Simulation summary

[DFT (r2SCAN)] Zr7Ir3 in P63mc: volume = 21.2 Å³/atom
[r2SCAN+rVV10] HgCdBe2S4 in I-42m: volume = 19.2 Å³/atom
[DFT (r2SCAN)] TaRh6In5 in P-3m1: volume = 16.4 Å³/atom
[r2SCAN+rVV10] SbPS4 (antimony thiophosphate) in P-1: volume = 25.6 Å³/atom; vs experiment: volume = 25.58 Å³/atom (293 K, diffraction)
[DFT (r2SCAN)] SmAg2Ge2 in I4/mmm: volume = 20.0 Å³/atom
[DFT (r2SCAN)] Mg2AlAsN4 in Pmn21: volume = 11.5 Å³/atom
[r2SCAN+U] CuNi2SeO6 in P1: volume = 9.8 Å³/atom
[r2SCAN+rVV10] In4SnSe8 in R3m: volume = 26.9 Å³/atom
[r2SCANh] Ca2Nb2O7 (calcium pyroniobate) in Cmcm: volume = 13.2 Å³/atom; vs experiment: Ca2Nb2O7 (Pna21): volume = 12.73 Å³/atom (293 K, diffraction)
[DFT (r2SCAN)] Bi24Sb2O41 in P222: volume = 16.5 Å³/atom
[r2SCAN+U] layered lithium cobalt oxide in R-3m: volume = 8.0 Å³/atom; vs experiment: volume = 8.04 Å³/atom (298 K, diffraction)
[DFT (r2SCAN)] Hf2TcAl in Fm-3m: volume = 17.9 Å³/atom